DFT results

## Sn$_{3}$S$_{2}$Se$_{4}$ (No. 156), +0.5% uniaxial strain along [0001]
r2SCAN+D3(BJ) results
remark: without LO-TO splitting
highest phonon wavenumber at q = 0 (without LO–TO splitting): 325 cm^-1

## Cu2InGaS4 (I-4), +1.8% shear strain between [001] and [110]
HSE06 results
remark: without LO-TO splitting
highest phonon wavenumber at q = 0 (without LO–TO splitting): 346 cm^-1

## ScAl$_{4}$Sb$_{5}$ (No. 82)
HSE06 results
remark: without LO-TO splitting
highest phonon wavenumber at q = 0 (without LO–TO splitting): 307 cm^-1

## Rh2O3(II)-type gallium(III) oxide, -0.5% biaxial strain in the (010) plane
r2SCAN results
remark: without LO-TO splitting
highest phonon wavenumber at q = 0 (without LO–TO splitting): 746 cm^-1
experiment: unstrained Ga2O3 (β, C2/m): highest zone-centre phonon = 772 cm⁻¹ (298 K, Ag(10), highest Raman-active mode)

## PbLaKSeTe$_{2}$ (No. 63), on the lattice of PbLaAgSeTe2
r2SCAN results
remark: without LO-TO splitting
highest phonon wavenumber at q = 0 (without LO–TO splitting): 225 cm^-1

## Y$_{4}$RuCo (No. 97), on the lattice of Sc4RuCo
r2SCAN results
remark: without LO-TO splitting
highest phonon wavenumber at q = 0 (without LO–TO splitting): 245 cm^-1

## MoTaW$_{4}$ (No. 65)
PET-OMAD-S (machine-learned potential) results
remark: without LO-TO splitting
highest phonon wavenumber at q = 0 (without LO–TO splitting): 227 cm^-1

## InAlPSb (No. 25)
PBEsol results
remark: without LO-TO splitting
highest phonon wavenumber at q = 0 (without LO–TO splitting): 377 cm^-1

## Ba$_{4}$MgTe$_{5}$ (No. 166)
PET-OMAD-S+D3(BJ) (machine-learned potential) results
remark: without LO-TO splitting
highest phonon wavenumber at q = 0 (without LO–TO splitting): 211 cm^-1

## SrPb$_{3}$Te$_{4}$ (No. 65)
PBEsol results
remark: without LO-TO splitting
highest phonon wavenumber at q = 0 (without LO–TO splitting): 125 cm^-1

## Ti3P4 (Pnma)
PBEsol results
remark: without LO-TO splitting
highest phonon wavenumber at q = 0 (without LO–TO splitting): 477 cm^-1

## CsICl6 (R-3m)
r2SCAN results
remark: without LO-TO splitting
highest phonon wavenumber at q = 0 (without LO–TO splitting): 284 cm^-1

## Pt$_{5}$GaP (No. 123)
HSE06 results
remark: without LO-TO splitting
highest phonon wavenumber at q = 0 (without LO–TO splitting): 353 cm^-1

## Zr2InSn (P4/mmm)
PET-OMAD-S (machine-learned potential) results
remark: without LO-TO splitting
highest phonon wavenumber at q = 0 (without LO–TO splitting): 210 cm^-1

## Al$_{2}$SSe$_{2}$ (No. 44), on the lattice of Ga2SSe2
r2SCAN results
remark: without LO-TO splitting
highest phonon wavenumber at q = 0 (without LO–TO splitting): 494 cm^-1

## cinnabar-type HgSe (P3221)
LDA results
remark: without LO-TO splitting
highest phonon wavenumber at q = 0 (without LO–TO splitting): 210 cm^-1
experiment: HgSe (F-43m): highest zone-centre phonon = 133 cm⁻¹ (90 K, Raman scattering)

## Heusler Co2MnGa (Fm-3m), -2% biaxial strain in the (111) plane
PBEsol results
remark: without LO-TO splitting
highest phonon wavenumber at q = 0 (without LO–TO splitting): 295 cm^-1
experiment: Co2MnGa (Fm-3m): highest zone-centre phonon = 260 cm⁻¹ (film, room-temperature infrared reflectance and transmittance)

## RbScGeCl6 (P312)
GAM results
remark: without LO-TO splitting
highest phonon wavenumber at q = 0 (without LO–TO splitting): 279 cm^-1

## manganese aluminum (No. 221)
LDA results
remark: without LO-TO splitting
highest phonon wavenumber at q = 0 (without LO–TO splitting): 353 cm^-1

## YPd (No. 63), +1.2% uniaxial strain along [010]
HSE03 results
remark: without LO-TO splitting
highest phonon wavenumber at q = 0 (without LO–TO splitting): 162 cm^-1

## Ag$_{2}$TeBr$_{4}$I$_{2}$ (No. 87)
MACE-MPA-0 (machine-learned potential) results
remark: without LO-TO splitting
highest phonon wavenumber at q = 0 (without LO–TO splitting): 151 cm^-1

## BaHfV$_{2}$O$_{8}$ (No. 164), -1% biaxial strain in the (10-10) plane
PBEsol results
remark: without LO-TO splitting
highest phonon wavenumber at q = 0 (without LO–TO splitting): 977 cm^-1

## Ti$_{3}$Ir$_{2}$Pt (No. 123)
PET-OMAD-S (machine-learned potential) results
remark: without LO-TO splitting
highest phonon wavenumber at q = 0 (without LO–TO splitting): 296 cm^-1

## BaBi$_{2}$Te$_{4}$ (No. 166)
LDA results
remark: without LO-TO splitting
highest phonon wavenumber at q = 0 (without LO–TO splitting): 148 cm^-1

## HfTi2S6 (P-31m), on the lattice of HfNb2S6
rVV10 results
remark: without LO-TO splitting
highest phonon wavenumber at q = 0 (without LO–TO splitting): 336 cm^-1

## GaAlS$_{3}$ (No. 9), +1.5% uniaxial strain along [001]
PBEsol results
remark: without LO-TO splitting
highest phonon wavenumber at q = 0 (without LO–TO splitting): 491 cm^-1

## HfTiIn (No. 129), on the lattice of HfZrIn
r2SCAN results
remark: without LO-TO splitting
highest phonon wavenumber at q = 0 (without LO–TO splitting): 176 cm^-1

## Hg$_{3}$SeTe$_{2}$ (No. 25)
PBEsol results
remark: without LO-TO splitting
highest phonon wavenumber at q = 0 (without LO–TO splitting): 165 cm^-1

## InAl2AsBi2 (P3m1)
PBEsol results
remark: without LO-TO splitting
highest phonon wavenumber at q = 0 (without LO–TO splitting): 295 cm^-1

## Mg$_{2}$Hf$_{2}$Zr (No. 139)
PBEsol results
remark: without LO-TO splitting
highest phonon wavenumber at q = 0 (without LO–TO splitting): 249 cm^-1

## Sn$_{5}$Si$_{2}$C (No. 35)
PBEsol results
remark: without LO-TO splitting
highest phonon wavenumber at q = 0 (without LO–TO splitting): 738 cm^-1

## L12 HfPt3 (Pm-3m)
LDA results
remark: without LO-TO splitting
highest phonon wavenumber at q = 0 (without LO–TO splitting): 171 cm^-1